CeLaTe₆ (space group Amm2) by r²SCAN => largest spin moment on one atom 0.879 μB
CoNiTi₂O₆ (space group R3) by BLYP (remark: not the ground state) => largest spin moment on one atom 2.494 μB
MnFeNi₂ (space group P4/mmm) by PBE => largest spin moment on one atom 2.761 μB
tetragonal dimanganese antimonide (space group P4/nmm), Sn substituting for Sb (Sn_Sb), site fraction 1/8 by r²SCAN (remark: not the ground state) => largest spin moment on one atom 3.968 μB
Al₂B₃N₅ (space group R3m), neutral B vacancy (V_B) (site 3 of 3), periodic cell with 40 atoms by PBEsol => largest spin moment on one atom 0.226 μB
O3-type sodium chromium disulfide (space group R3̄m), (112̄0) face, 3.5-Å-thick slab by PBE => largest spin moment on one atom 2.904 μB
SrMg₂Bi₂ (space group P3̄m1), neutral Mg interstitial (Mgᵢ), periodic cell with 30 atoms by PBE+D3 => largest spin moment on one atom 0.000 μB
nickel phosphorus trisulfide (NiPS₃) (space group C2/m) by vdW-DF2 => largest spin moment on one atom 1.164 μB; vs lab value: ordered moment = 1.05 μB (for Ni, by neutron diffraction)
rock-salt europium monoxide, (110) face, 5.3-Å-thick slab by PBEsol => largest spin moment on one atom 6.634 μB
Sr2FeNiO6 (space group P4/mmm) by PBE+U => largest spin moment on one atom 3.583 μB
ordered Hf₀.₂₅Zr₀.₇₅O₂ (space group P4̄m2), Y substituting for Zr (Y_Zr) (site 1 of 2), x_Y = 16.7% by PBE => largest spin moment on one atom 0.089 μB
CrAu4 (space group I4/m), (110) surface, 13.8 Å film by PBE (remark: doubtful: differences from other cells or methods may come from unequal k-meshes, smearings or other settings) => largest spin moment on one atom 3.592 μB